First-principles data

When HfMoCo2Si2 (Pmc21) is calculated with SevenNet-0 (machine-learned potential) (remark: without LO-TO splitting), the highest-frequency Γ mode without LO–TO splitting is 394 cm⁻¹.

When In<sub>2</sub>GeSiO<sub>7</sub> (Cm) is calculated with SevenNet-l3i5 (machine-learned potential) (remark: without LO-TO splitting), the highest-frequency Γ mode without LO–TO splitting is 1031 cm⁻¹.

We ran PET-OMAD-S (machine-learned potential) on Hf5Al2C3 (R-3m) (remark: without LO-TO splitting) and found that its highest-frequency Γ mode without LO–TO splitting is 604 cm⁻¹.

When ScIn<sub>3</sub>O<sub>6</sub> (R3) is calculated with MACE-MPA-0+D3(BJ) (machine-learned potential) (remark: without LO-TO splitting), the highest-frequency Γ mode without LO–TO splitting is 600 cm⁻¹.

Measurements on In3P2Sb (alloy, F-43m) find a highest zone-centre phonon of 295 cm⁻¹ (film, room-temperature Raman scattering). When In3P2Sb (P3m1) is calculated with PET-OMat-S (machine-learned potential) (remark: without LO-TO splitting), the highest-frequency Γ mode without LO–TO splitting is 299 cm⁻¹.

When CdAs<sub>2</sub>O<sub>6</sub> (P-31m) is calculated with GGA-PBE (remark: without LO-TO splitting), the highest-frequency Γ mode without LO–TO splitting is 701 cm⁻¹.

When PrKH<sub>2</sub> (P-3m1) is calculated with MACE-MPA-0 (machine-learned potential) (remark: without LO-TO splitting), the highest-frequency Γ mode without LO–TO splitting is 962 cm⁻¹.

When BiTeBr (ambient-pressure layered phase, BiTeI type, P3m1) is measured, the highest zone-centre phonon is 152 cm⁻¹ (single crystal, 300 K, Raman spectroscopy). When BiTeBr (Pnma) is calculated with r2SCAN+D3(BJ) (remark: without LO-TO splitting), the highest-frequency Γ mode without LO–TO splitting is 154 cm⁻¹.

We ran MACE-MPA-0 (machine-learned potential) on GaInPSb (R3m) (-0.75% biaxial strain in the (0001) plane) (remark: without LO-TO splitting) and found that its highest-frequency Γ mode without LO–TO splitting is 320 cm⁻¹.

We ran PET-OMAD-S (machine-learned potential) on NiAl<sub>2</sub> (P-3m1) (remark: without LO-TO splitting) and found that its highest-frequency Γ mode without LO–TO splitting is 356 cm⁻¹.

Measurements on NiO (R-3m) find a highest zone-centre phonon of 398.6 cm⁻¹ (295 K, infrared reflectivity). When NiO (P4<sub>2</sub>/mmc) is calculated with GGA-PBE (remark: without LO-TO splitting), the highest-frequency Γ mode without LO–TO splitting is 643 cm⁻¹.

When Zr<sub>2</sub>SnPbO<sub>6</sub> (P4/mmm) is calculated with GGA-PBEsol (remark: without LO-TO splitting), the highest-frequency Γ mode without LO–TO splitting is 755 cm⁻¹.

We ran rigid-ion Morse (force field) on SnMg<sub>2</sub>GeO<sub>6</sub> (R3) (remark: without LO-TO splitting) and found that its highest-frequency Γ mode without LO–TO splitting is 805 cm⁻¹.

When L12 GaFe<sub>3</sub> (-0.8% uniaxial strain along [001]) is calculated with GGA-PBE (remark: without LO-TO splitting), the highest-frequency Γ mode without LO–TO splitting is 289 cm⁻¹.

When B2 ScRu (Pm-3m) is calculated with GGA-PBEsol (remark: without LO-TO splitting), the highest-frequency Γ mode without LO–TO splitting is 220 cm⁻¹.

When unstrained GaInP2 (alloy, F-43m) is measured, the highest zone-centre phonon is 372 cm⁻¹ (infrared transmission). We ran PBE+D3 on GaInP<sub>2</sub> (P3m1) (+1.6% biaxial strain in the (0001) plane, other dimensions held) (remark: without LO-TO splitting) and found that its highest-frequency Γ mode without LO–TO splitting is 339 cm⁻¹.

Experimentally, unstrained SiO2 (rutile (stishovite), P42/mnm) has a highest zone-centre phonon of 967 cm⁻¹ (Raman scattering). We ran GGA-PBEsol on SiO<sub>2</sub> (P6<sub>5</sub>22) (+1.5% uniaxial strain along [0001]) (remark: without LO-TO splitting) and found that its highest-frequency Γ mode without LO–TO splitting is 1234 cm⁻¹.

When MgHgS<sub>2</sub> (P3m1) is calculated with GGA-PBE (remark: without LO-TO splitting), the highest-frequency Γ mode without LO–TO splitting is 311 cm⁻¹.

When ScGaCu<sub>2</sub>O<sub>4</sub> (P-3m1) (on the lattice of Cu2GaAlO4) is calculated with GGA-PBEsol (remark: without LO-TO splitting), the highest-frequency Γ mode without LO–TO splitting is 836 cm⁻¹.

We ran GGA-PBEsol on Cd<sub>2</sub>SeS (P-4m2) (+2% uniaxial strain along [100], other dimensions held) (remark: without LO-TO splitting) and found that its highest-frequency Γ mode without LO–TO splitting is 243 cm⁻¹.

When Al<sub>5</sub>P<sub>4</sub>As (I-4m2) is calculated with GFN1-xTB (tight binding) (remark: without LO-TO splitting), the highest-frequency Γ mode without LO–TO splitting is 424 cm⁻¹.

When Co<sub>2</sub>MgCd<sub>3</sub>O<sub>6</sub> (P31m) is calculated with PET-OMat-S (machine-learned potential) (remark: not the ground state; without LO-TO splitting), the highest-frequency Γ mode without LO–TO splitting is 527 cm⁻¹.

When SnSe (Cmcm) (-1.5% uniaxial strain along [100]) is calculated with rVV10 (remark: without LO-TO splitting), the highest-frequency Γ mode without LO–TO splitting is 153 cm⁻¹.

When MgHgSe2 (P63mc) is calculated with PET-MAD-S 1.6 (machine-learned potential) (remark: without LO-TO splitting), the highest-frequency Γ mode without LO–TO splitting is 311 cm⁻¹.

We ran PET-OMat-S (machine-learned potential) on fluorite-type CoSi<sub>2</sub> (remark: without LO-TO splitting) and found that its highest-frequency Γ mode without LO–TO splitting is 342 cm⁻¹.

We ran MACE-MPA-0 (machine-learned potential) on B2 AlCo (remark: without LO-TO splitting) and found that its highest-frequency Γ mode without LO–TO splitting is 289 cm⁻¹.

Experimentally, unstrained Si (diamond cubic, Fd-3m) has a highest zone-centre phonon of 520 cm⁻¹ (single crystal, micro-Raman). We ran PET-OMAD-S (machine-learned potential) on Si-II (+2.4% uniaxial strain along [110]) (remark: without LO-TO splitting) and found that its highest-frequency Γ mode without LO–TO splitting is 328 cm⁻¹.

We ran GGA-PBE on an atomically thin sheet of SnGeSe<sub>2</sub> (-1% uniaxial strain along a shortest lattice vector) (remark: without LO-TO splitting) and found that its highest-frequency Γ mode without LO–TO splitting is 217 cm⁻¹.

We ran GGA-PBEsol on ZrHf (P-6m2) (-1.5% biaxial strain in the (0001) plane) (remark: without LO-TO splitting) and found that its highest-frequency Γ mode without LO–TO splitting is 139 cm⁻¹.

When CdPbSeTe (R3m) (at 6 GPa) is calculated with GGA-PBE (remark: without LO-TO splitting), the highest-frequency Γ mode without LO–TO splitting is 144 cm⁻¹.

We ran PET-OMat-S (machine-learned potential) on Ge3SeTe2 (C2/m) (remark: without LO-TO splitting) and found that its highest-frequency Γ mode without LO–TO splitting is 158 cm⁻¹.

We ran GGA-PBE on alpha-Bi<sub>2</sub>Mg<sub>3</sub> (P-3m1) (remark: without LO-TO splitting) and found that its highest-frequency Γ mode without LO–TO splitting is 225 cm⁻¹.